Simulation summary

Formula, Space group, System, Theory, Remark, Result, lab value
B2 AgSc, -, -, PET-OMat-S (machine-learned potential), -, shear modulus (Hill average) 23.00 GPa; Young's modulus (Hill average) 62.74 GPa; elastic constant C11 89.70 GPa; elastic constant C12 70.57 GPa; elastic constant C44 40.80 GPa; Poisson's ratio (Hill average) 0.364, -
ScGaAs2O8, P-4, -, PBEsol, doubtful, mean distance to the nearest neighbour 1.743 Å; mean distance from the As site to its 4 nearest neighbours 1.712 Å, -
CuPt-ordered GaP0.5As0.5, -, ε_biax = +2% in the (0001) plane, PBEsol, without LO-TO splitting, highest zone-center phonon 345 cm⁻¹, -
SnSi3CGe3, Amm2, under uniaxial strain of -2% in the [010] direction, PBEsol, -, longest distance from Ge to its first shell of neighbours 2.651 Å, -
chalcopyrite AgAlS2, I-42d, -, PBE, -, bulk modulus 64 GPa, -
MgIn2O4, I4/mmm, -, PBEsol, -, volume 12 Å³ per atom, -
tetragonal WSi2, I4/mmm, ε_biax = -2.4% in the (001) plane, PBEsol, -, "density of states within about 0.2 eV of the Fermi level 0.098 states/eV per atom; energy relative to the unstrained cell 27.21 meV/atom; mean in-plane stress, positive in tension -14.05 GPa", -
Sr3ZrTiRuO9, P3m1, -, PBEsol, -, volume 13 Å³ per atom, -
GaAl4P4As, R3m, at 8 GPa, PBEsol, -, calculated band gap 1.1 eV, -
wurtzite HgTe, -, input structure: wurtzite (B4), MACE-MPA-0 (machine-learned potential), -, shear modulus (Hill average) 13.20 GPa; Young's modulus (Hill average) 35.19 GPa; elastic constant C11 56.11 GPa; elastic constant C12 30.39 GPa; elastic constant C13 21.70 GPa; elastic constant C33 56.58 GPa, "HgTe (F-43m): shear modulus = 14.7 GPa, Young's modulus = 39.4 GPa (290 K, Hill average from single-crystal stiffnesses)"
ZrWC2, R-3m, -, PET-OMat-S (machine-learned potential), -, formation energy -0.5 eV per atom, -
Rb4K2Ni2O5, P4_2/mnm, -, PBE+U, -, magnetic moment 0.0 μB per atom, -
CoPtCu, P3m1, ε_biax = +0.8% in the (0001) plane, PBEsol, -, "density of states within about 0.2 eV of the Fermi level 0.942 states/eV per atom; mean Fermi velocity 3.620 10⁵ m/s; spin polarisation near the Fermi level -62.14 %; largest spin moment on one atom 1.773 μB; energy relative to the unstrained cell 1.843 meV/atom; mean in-plane stress, positive in tension 3.314 GPa", -
γ-Nb4N3, -, ε_biax = -0.8% in the (001) plane, LDA, -, strain normal to the (001) plane 0.347 %, -
CuSbS2, C2/c, -, HSE06, -, calculated band gap 1.8 eV, "CuSbS2 (Pnma): optical gap = 1.5 eV (surface oxidised to antimony oxide, optical measurements)"
AlCl3, C2/m, under uniaxial strain of +0.5% in the [010] direction, PBE+D3(BJ), without LO-TO splitting, highest zone-center phonon 440 cm⁻¹, -
CaTaCo5Ni5, Cmm2, -, LDA, -, volume 12 Å³ per atom, -
ordered Mg0.5Zn0.5O, P3m1, -, PBE, -, formation energy -2.1 eV per atom, -
Sr2HfNbO6, P4/mmm, at 3 GPa, SevenNet-0 (machine-learned potential), -, volume 14 Å³ per atom, -
Ba2SnNbO6, P4/mmm, -, AM05, doubtful, density of states within about 0.2 eV of the Fermi level 0.313 states/eV per atom, -
InGa2AlO6, R3, ε_biax = +3% in the (0001) plane, SevenNet-0 (machine-learned potential), -, "energy relative to the unstrained cell 21.99 meV/atom; mean in-plane stress, positive in tension 10.95 GPa", -
ordered Si0.5Ge0.5, R3m, ε_biax = -0.5% in the (11-20) plane, GFN1-xTB (tight binding), -, volume 23 Å³ per atom, -
Pt3NiSi8, Cmmm, at 5 GPa, PBEsol, -, density of states within about 0.4 eV of the Fermi level 0.293 states/eV per atom, -
WSe3, P4/ncc, -0.5% biaxial strain in the (001) plane, r²SCAN+rVV10, -, hole mass (harmonic mean over directions) 1.381 m_e, -